Simulation summary

Formula & Space group & Case & Functional & Volume [Å^3/atom] & experimental value \\
\hline
hexagonal MgCu5 & P-62m & - & r2SCAN & 12 & - \\
orthorhombic Hf2ZrTiO8 & Cmm2 & +2.4% biaxial strain in the (001) plane & r2SCAN & 12 & - \\
corundum-type V2O3 & - & -1.2% biaxial strain in the (10-10) plane & HSE06 & 10 & unstrained V2O3 (R-3c): volume 9.88 Å³/atom (diffraction) \\
MgCd3S4 & P3m1 & -1.5% uniaxial strain along [0001] & SCAN+rVV10 & 24 & - \\
orthorhombic Sc2S3 & Pnma & - & r2SCAN+D3(BJ)-ATM & 18 & - \\
tetragonal V2SiSb3 & P-4m2 & - & MS2 & 18 & - \\
rhombohedral Ti3VC2N2 & R-3m & - & PBEsol & 9 & - \\
V10InGa & C2/m & - & PBEsol & 14 & - \\
tetragonal Ru3Cu2Al5 & P4/mmm & - & HISS & 13 & - \\
tetragonal CuHgAl4 & P4/mmm & - & r2SCAN & 18 & - \\
tetragonal Sr2AlO3H & I4mm & - & r2SCAN & 13 & - \\
orthorhombic Ba2SrO3 & Cmcm & - & TM & 19 & - \\